Computed values

## Sb2Se2Te, two-dimensional crystal, uniaxial ΔL/L0 = +1.5% along the in-plane direction orthogonal to a shortest lattice vector
r2SCAN+D4 results
hole eff. mass (directional harmonic avg.): 0.669 m0

## ZnCdAsCl (R3m)
PET-OMAD-S (machine-learned potential) results
remark: without LO-TO splitting
ω_max(Γ): 262 cm-1

## W6C5 (C2/m)
GGA-PBE results
⟨d⟩ from the W site to its 5 NNs: 2.195 Å

## Sb10Te3 (R-3m), +1.5% (0001) biaxial strain
GGA-PBE results
average DOS within approximately ±0.4 eV of the Fermi level: 0.199 states/eV per atom

## Nb2AsP (Imm2), +1% biaxial strain in the (001) plane
AM05 results
volume: 16.5 Å³/atom

## NbTaNa2O6 (Pmm2)
LAK results
remark: doubtful: it includes the strain energy of another functional's geometry
E_form: -2.83 eV/atom

## TaNb2TiO8 (Pm), +2.4% (010) biaxial strain
GGA-PBE results
remark: doubtful
net magnetization: 0.01 μ_B/atom

## h-BN (P63/mmc), started as P63/mmc
PBE0@PBE results
calculated lowest direct band-gap energy E_dir: 5.561 eV
measured: BN (hexagonal (layered), P63/mmc): smallest direct gap = 6.42 eV (film, 300 K, photocurrent excitation spectroscopy)

## MgSn5O6 (P4mm)
PBE+D3(BJ) results
CBM effective mass: 0.34 m0

## Ni3PtGe4 (P4/mmm)
RPBE results
volume: 14.4 Å³/atom

## AlSc2N3 (Immm), +0.5% (001) biaxial strain
HSE results
calculated energy gap: 1.60 eV

## GaInAs2 (P-4m2), lattice parameters set to InGaP2 values
DFT-LDA results
remark: without LO-TO splitting
ω_max(Γ): 297 cm-1

## PdNa2C2 (P-3m1), under 5 GPa pressure
r²SCAN results
calculated energy gap: 0.87 eV
measured: PdNa2C2 (P-3m1) at ambient pressure: smallest direct gap = 2.09 eV (powder, diffuse reflectance)

## Y2GeSiO7 (Cm)
GGA-PBEsol results
E_form: -3.02 eV/atom

## Co2RuMnSi2 (P-3m1)
PET-OMat-S (machine-learned potential) results
E_form: -0.48 eV/atom

## Sn2GeSiO8 (P1)
r²SCAN results
hole eff. mass (directional harmonic avg.): 1.483 m0
relative energy E_rel (reference: P2/m ordering): -12.61 meV atom⁻¹